Calculated properties

## ordered Ga$_{0.8}$In$_{0.2}$N in Immm, orthorhombic
PET-OMat-S (machine-learned potential) results
lowest zone-center optical phonon frequency (negative if imaginary): -223.6 1/cm

## ordered Ga$_{1.5}$Al$_{0.5}$Se$_{3}$ in R3, rhombohedral
DFT (r2SCAN) results
mean atomic volume: 21.3 Å3/atom

## Pb4FeRuTa2O12 in I4/mmm, -3% uniaxial strain along [100]
DFT-PBEsol results
unit cell dimension c: 16.17 Å
volumetric mass density: 10.14 g cm⁻³
average nearest-neighbor distance: 2.106 Å
shortest Pb nearest-neighbour distance: 2.641 Å
longest Pb bond length in the first coordination shell: 3.017 Å
⟨ε$_{⊥}$⟩: 1.069 %

## SnHfCa$_{2}$O$_{6}$ in Amm2, orthorhombic
WC results
calculated band gap E$_{g}$: 3.23 eV

## GeSb$_{2}$SeTe$_{3}$, 2D sheet
rSCAN results
remark: doubtful
electron affinity: 4.93 eV

## hafnon (HfSiO$_{4}$), +3% shear strain between [110] and [001]
DFT-PBEsol results
ε(0): 11.9
experiment: unstrained HfSiO4 (I41/amd): static permittivity = 9.71 (powder, LCR meter at 1 MHz)

## cubic ZrO$_{2}$
DFT-PBEsol results
Hill-averaged Poisson ratio: 0.298
aggregate compressional wave velocity V$_{P}$: 8.459 km/s
aggregate shear-wave velocity V$_{S}$: 4.538 km/s
Debye characteristic temperature from elastic data: 680.3 K
experiment: Poisson's ratio = 0.31 (cubic, 298 K); ZrO2 (phase not stated): longitudinal speed of sound = 7020 m/s (ceramic, sample density 5.70 g/cm3), transverse speed of sound = 3660 m/s (ceramic, sample density 5.70 g/cm3)

## Zn$_{2}$SiO$_{4}$ in Pbam, orthorhombic
DFT-PBEsol results
ε(0): 16.3
experiment: Zn2SiO4 (willemite, R-3): static permittivity = 6.6 (ceramic, at microwave frequency)

## Sn$_{2}$Au in Fm-3m, cubic, on the lattice of PtSn2
rSCAN results
density of electronic states g(E) within roughly 0.2 eV on either side of the Fermi level: 0.456 states/eV per atom
mean Fermi speed: 10.61 10⁵ m/s

## ordered Zr$_{0.5}$Ti$_{0.5}$Si in Pmmn, orthorhombic
DFT-PBEsol results
density of electronic states g(E) within roughly 0.2 eV on either side of the Fermi level: 0.413 states/eV per atom

## CoCuAl in Imma, at 12 GPa
revPBE results
density of electronic states g(E) within roughly 0.2 eV on either side of the Fermi level: 0.546 states/eV per atom
spin polarisation of the electronic states near the Fermi level: -29.76 %
largest local magnetic moment (spin contribution): 0.903 μB

## RuCr$_{2}$PdP$_{4}$ in P-3m1, trigonal, -2.4% biaxial strain in the (0001) plane
DFT-PBE results
strain perpendicular to the (0001) plane: 3.804 %

## MgY2GeS6 in P-6m2, at 4 GPa
DFT-PBE results
density of electronic states g(E) within roughly 0.2 eV on either side of the Fermi level: 0.345 states/eV per atom

## tetragonal TiPbO$_{3}$, -0.8% biaxial strain in the (110) plane
PBE+U results
remark: doubtful
electron effective mass: 1.04 m₀

## Hf2TaNbC4 in C2/m, -3% biaxial strain in the (001) plane
DFT (r2SCAN) results
cell parameter a: 10.37 Å
cell parameter along the b axis: 3.114 Å
unit cell dimension c: 5.652 Å
volumetric mass density: 12.55 g cm⁻³
average nearest-neighbor distance: 2.207 Å
shortest Ta nearest-neighbour distance: 2.191 Å

## TaScN$_{2}$F$_{2}$ in P-4m2, tetragonal
rev-vdW-DF2 results
remark: doubtful: it includes the strain energy of another functional's geometry
ΔE$_{f}$: -2.37 eV atom⁻¹